Simulation summary

We ran PET-OMat-S (machine-learned potential) on perovskite KTaO3 (biaxially strained by -3% in the (001) plane, cell otherwise fixed) (remark: without LO-TO splitting) and found that its top optical phonon is 629 cm-1. When unstrained KTaO3 (cubic perovskite, Pm-3m) is measured, the highest zone-centre phonon is 838 cm⁻¹ (295 K, infrared reflectance).

We ran CHGNet 0.3.0 (machine-learned potential) on NbTa2O6 (space group P-3m1, trigonal) (-2.4% equibiaxial strain in (0001)) (remark: without LO-TO splitting) and found that its top optical phonon is 490 cm-1.

We ran DFT (PBE) on ErAs (space group Fm-3m) (remark: without LO-TO splitting) and found that its top optical phonon is 158 cm-1.

We ran DFT (r2SCAN) on GeCSi10 (space group Cm, monoclinic) (applied [010]–[001] shear of +1.12%) (remark: without LO-TO splitting) and found that its top optical phonon is 683 cm-1.

When GeSi2 (space group Imm2, orthorhombic) (-0.8% equibiaxial strain in (001)) is calculated with GFN1-xTB (tight binding) (remark: without LO-TO splitting), the top optical phonon is 440 cm-1.

We ran PET-OMAD-S (machine-learned potential) on LiCuI2 (space group Pmn2_1, orthorhombic) (remark: without LO-TO splitting) and found that its top optical phonon is 308 cm-1.

When PbSnSeTe (space group R3m, rhombohedral) (pressurized to 1 GPa) is calculated with PET-OMAD-S (machine-learned potential) (remark: without LO-TO splitting), the top optical phonon is 125 cm-1.

We ran MEAM (force field) on L10 NiFe (space group P4/mmm, tetragonal) (remark: without LO-TO splitting) and found that its top optical phonon is 263 cm-1.

We ran DFT (PBE) on Zn3S2Te (space group I-4m2, tetragonal) (remark: without LO-TO splitting) and found that its top optical phonon is 290 cm-1.

We ran DFT-LDA on PtTe2 (space group P-3m1) (remark: without LO-TO splitting) and found that its top optical phonon is 172 cm-1.

When Pb2OTe (space group P-4m2, tetragonal) is calculated with rVV10 (remark: without LO-TO splitting), the top optical phonon is 131 cm-1.

When PdCuSnBi (space group Pmm2, orthorhombic) is calculated with PET-OMat-S (machine-learned potential) (remark: without LO-TO splitting), the top optical phonon is 212 cm-1.

When CsO (space group Immm, orthorhombic) (-1% equibiaxial strain in (100)) is calculated with DFT (PBEsol) (remark: without LO-TO splitting), the top optical phonon is 842 cm-1. When unstrained CsO (Immm) is measured, the highest zone-centre phonon is 742.5 cm⁻¹ (powder, Raman).

When KSnF3 (space group Pm-3m) is calculated with DFT (PBEsol) (remark: without LO-TO splitting), the top optical phonon is 129 cm-1.

We ran DFT (PBE) on ordered CdSe0.25Te0.75 (space group P3m1, trigonal) (remark: without LO-TO splitting) and found that its top optical phonon is 173 cm-1.

We ran SevenNet-l3i5 (machine-learned potential) on CsAlSiO4 (space group P6_3, hexagonal) (remark: without LO-TO splitting) and found that its top optical phonon is 1050 cm-1.

We ran DFT (r2SCAN) on ThCd2 (space group P6/mmm, hexagonal) (remark: without LO-TO splitting) and found that its top optical phonon is 143 cm-1.

When ZnO (-1% [1-100] uniaxial strain) is calculated with Tersoff (force field) (remark: without LO-TO splitting), the top optical phonon is 681 cm-1. Experiment gives unstrained ZnO (P63mc) a highest zone-centre phonon of 551.7 cm⁻¹ (single crystal, 10 K, inelastic neutron scattering).

When SnSi4C2Ge3 (space group Cm) is calculated with PET-OMat-S (machine-learned potential) (remark: without LO-TO splitting), the top optical phonon is 706 cm-1.

When Ge5Si (space group P3m1) (at 0.5 GPa) is calculated with DFT (PBEsol) (remark: without LO-TO splitting), the top optical phonon is 395 cm-1.

When ordered Sn0.125Si0.375Ge0.5 (space group Amm2, orthorhombic) (-2% equibiaxial strain in (001)) is calculated with DFT (PBE) (remark: without LO-TO splitting), the top optical phonon is 392 cm-1.

We ran PET-MAD-S 1.6 (machine-learned potential) on ordered In0.75Ga0.25Se (space group Cmmm, orthorhombic) (cell parameters taken from In3GaTe4) (remark: without LO-TO splitting) and found that its top optical phonon is 130 cm-1.

When PbSnF2Cl2 (space group P4mm, tetragonal) is calculated with DFT-LDA (remark: without LO-TO splitting), the top optical phonon is 296 cm-1.

When InBN2 (space group P-4m2, tetragonal) is calculated with DFT (PBE) (remark: without LO-TO splitting), the top optical phonon is 865 cm-1.